Calculated properties

With r2SCAN, we obtain for Mo substituting for Pt (next to 3 Pt and 3 Te) in mitrofanovite Pt3Te4 [R-3m] (1 in 12) a ΔE_sub of 1.49 eV.
Calculations on the (100) surface of RuCo2Ni2 [C2/m] (10.8 Å film) with HSE06 (remark: doubtful) yield a work function of 4.35 eV.
Calculations on a nickel substitutional on copper in Cu₂Ti₃O [P4₁32, No. 213] (1/8 substitution) with TM (remark: doubtful: it includes the strain energy of another functional's geometry) yield a ΔE_sub of -0.36 eV.
In the lab, undoped ScNbO4 (monoclinic wolframite-type, P2/c) shows a band gap of 4.8 eV (powder, UV-vis diffuse reflectance). Calculations on V substituting for Nb in wolframite-type ScNbO4 [P2/c] (1 in 8) with HISS yield a calculated largest energy gap near the Fermi level of 4.836 eV and a calculated gap between the highest occupied and lowest unoccupied levels of 4.836 eV.
Calculations on a neutral missing bismuth atom in BiInTi₆ [Amm2, No. 38] (32 atoms per supercell) with PBEsol (remark: doubtful: the average over energy may be far from the value at the Fermi level itself, and can even change the other way) yield a density of states N(E) averaged over approximately E_F ± 0.4 eV of 1.356 states/eV per atom.
Calculations on a zirconium substitutional on hafnium (site 2 of 4) in Hf₄S₃Se₄Te [P3m1, No. 156] (25% Zr doping) with r2SCAN+D3(BJ) yield a density of states N(E) averaged over approximately E_F ± 0.4 eV of 0.188 states/eV per atom.
With optPBE-vdW, we obtain for the (100) surface of CsRb4F5 [C2/m] (11.6 Å film) a calculated band-gap energy of 3.35 eV.
With AK13, we obtain for a neutral missing germanium atom (next to 4 Ge) in Ge₂Si [P31m, No. 157] (36 atoms per supercell) (remark: doubtful: the moment doesn't fit the electron count, so bands are partly filled on this k-mesh) a calculated largest energy gap near the Fermi level of 0.489 eV and a calculated gap between the highest occupied and lowest unoccupied levels of 0.000 eV.
Calculations on the L12 uranium trialuminide (1 1 1) surface (9.7 Å thick film) with MS-PBEl (remark: not the ground state) yield a net magnetization of 0.53 μB/atom.
Calculations on a neutral Mg vacancy in MgZr2Pt2 [P4/mbm] (30-atom cell, from the pure elements) with PBEsol yield a defect formation energy of 2.35 eV.
Calculations on a (010)-cut slab of calcium magnesium oxide (thickness of about 9 Å, with substitution of the outermost Mg by Cd) with HSEsol yield a CBM depth below vacuum of 1.38 eV.
Calculations on Mo₃WTa [Cm, No. 8] with EAM (force field) (remark: without LO-TO splitting) yield a highest optical phonon frequency at Γ of 255 1/cm.
With HSE06, we obtain for SnAg₂MgTe₄ [I4̄, No. 82] a calculated largest energy gap near the Fermi level of 1.188 eV and a calculated gap between the highest occupied and lowest unoccupied levels of 1.188 eV.
With r2SCAN, we obtain for the InSc₂YN₄ (1 1 0) surface [Imma, No. 74] (9.2 Å thick film) a CBM depth below vacuum of 2.26 eV.
Calculations on a neutral zirconium antisite on the zinc site (site 1 of 4) in Zn₈Zr₃Hf [P3m1, No. 156] (36 atoms per supercell) with r2SCAN yield a density of states N(E) averaged over approximately E_F ± 0.4 eV of 0.849 states/eV per atom.
With r2SCAN, we obtain for the molybdenum diarsenide (1 1 0) surface [Cmc2₁, No. 36] (9.3 Å thick film) an E_surf of 1.57 J/m2.
Calculations on the Sc₃SiSe₂ (0 1 0) surface [C2/c, No. 15] (17.2 Å thick film) with TM yield a work function of 3.81 eV.
Calculations on a niobium substitutional on titanium in Ga₄MnTi [P4/mmm, No. 123] (1/4 substitution) with HSE06 yield a density of states N(E) averaged over approximately E_F ± 0.4 eV of 0.186 states/eV per atom.
With r2SCAN+SOC, we obtain for the Mo₃Nb₂Ta (0 1 0) surface [Amm2, No. 38] (4.8 Å thick film) a work function of 3.71 eV.
With r2SCAN, we obtain for a neutral aluminum interstitial in AlY₄Cl₅ [P1̄, No. 2] (30 atoms per supercell) a largest atomic shift in the host crystal of 1.525 Å.
Calculations on the Sn₇In₆ (0001) surface [R3̄m, No. 166] (10.1 Å thick film) with PBEsol yield a density of states N(E) averaged over approximately E_F ± 0.2 eV of 0.537 states/eV per atom.
Calculations on the TaZn₂N₃ (1 0 0) surface [Cmc2₁, No. 36] (14.6 Å thick film) with vdW-DF-cx yield a CBM depth below vacuum of 3.40 eV.
Calculations on the AlMn₂Mo (1 1 0) surface [Fm3̄m, No. 225] (4.1 Å thick film) with PBEsol (remark: doubtful) yield an E_surf of 2.62 J/m2.
Calculations on the Ra₂GeO₄ (0 0 1) surface [I4/mmm, No. 139] (13.3 Å thick film) with HSE06 yield an E_surf of 0.19 J/m2.